First-principles data

When vacancy-ordered double perovskite Rb2TiCl6 is calculated with GW (G0W0@PBE), the computed smallest direct gap is 4.818 eV.
When Ir1 Ni7 Si8 (Cm, no. 8) (pressure: 2 GPa) is calculated with GGA-PBE, the density of states within about 0.4 eV of the Fermi level is 0.263 states/eV per atom.
We ran GGA-PBE on C4 Ta1 Ti6 V1 (Cm, no. 8) (pressure: 9 GPa) and found that its density of states within about 0.4 eV of the Fermi level is 0.620 states/eV per atom.
We ran DFT-LDA on PtPdSi (F-43m) (-1.5% uniaxial strain along [001]) and found that its computed band gap is 0.00 eV.
We ran PBE+D3(BJ) on an atomically thin sheet of Bi1 Sb1 Te3 and found that its ionization potential is 5.11 eV.
When C2 Si1 Ta1 (P3m1, no. 156) is calculated with GGA-PBEsol, the density of states within about 0.2 eV of the Fermi level is 0.217 states/eV per atom.
We ran GGA-PBE on Ta2PSbS2 (Cm) (+0.75% shear strain between [010] and [100]) and found that its density of states within about 0.2 eV of the Fermi level is 0.339 states/eV per atom, its energy relative to the unstrained cell is 0.168 meV/atom and its shear stress is 0.384 GPa.
We ran GGA-PBEsol on Ni3Zn3GaSb (Amm2) and found that its energy of formation is -0.08 eV per atom.
We ran GGA-PBEsol on SnGe3O8 (Cmmm) (+2.4% uniaxial strain along [010], other dimensions held) and found that its mean distance to the nearest neighbour is 1.916 Å, its shortest distance from Ge to its first shell of neighbours is 1.882 Å and its longest distance from Ge to its first shell of neighbours is 2.021 Å.
We ran PET-OMat-S (machine-learned potential) on PtNiAl3 (P3m1) and found that its lowest optical phonon at the zone centre (negative if imaginary) is 142.2 cm⁻¹.
When Al5InAs3P3 (P1) (+3.6% uniaxial strain along [100], other dimensions held) is calculated with PBE0@PBE, the computed smallest direct gap is 2.995 eV.
When LuAlO3 (P63/mmc) is calculated with MACE-MPA-0 (machine-learned potential), the volume is 11.4 Å³ per atom.
We ran DFT-LDA on In1 Se4 V1 (P2_1/c, no. 14) (ε_[010] = -1%, uniaxial) and found that its density of states within about 0.4 eV of the Fermi level is 0.548 states/eV per atom, its spin polarisation near the Fermi level is 12.83 % and its largest spin moment on one atom is 1.680 μB.
We ran HSE03 on an atomically thin sheet of Cd1 O2 Pb1 (ε_biax = +1% in plane) (remark: doubtful) and found that its electron affinity is 2.23 eV.
When GaAl2Sb3 (P3m1) (+2.4% uniaxial strain along [0001], other dimensions held) is calculated with GGA-PBE, the lowest optical phonon at the zone centre (negative if imaginary) is 44.36 cm⁻¹.
We ran GLLB-SC on ordered Mg0.5Zn0.5O (P3m1, no. 156) ((0001) in-plane biaxial strain of +1%) and found that its computed smallest direct gap is 3.945 eV. In the lab, Mg0.5Zn0.5O (alloy, P63mc) shows a band gap of 4.5 eV (film).